We ran LDA on TiMnCoSn in F-43m and found that its volume is 13.1 Å³/atom.

We ran HSE on ZrAlZn in I4mm and found that its volume is 17.5 Å³/atom.

When CuNbO3 in C2/m ((001)-plane biaxial strain: -2%) is calculated with HSE, the volume is 13.6 Å³/atom. Experimentally, unstrained CuNbO3 (C2/m) has a volume of 13.54 Å³/atom (diffraction).

We ran GGA-PBEsol on Sb3Ga2As5 in R3m and found that its volume is 28.6 Å³/atom.

We ran r²SCAN on CsAsH2 in Cm and found that its volume is 25.0 Å³/atom.

When Ti3Co2Ga in P4/mmm is calculated with MACE-MPA-0 (machine-learned potential), the volume is 14.1 Å³/atom.

When PdNiIn2 in Fm-3m is calculated with PET-OMat-S (machine-learned potential), the volume is 16.9 Å³/atom.

We ran LDA on Hf2WN in Immm and found that its volume is 15.2 Å³/atom.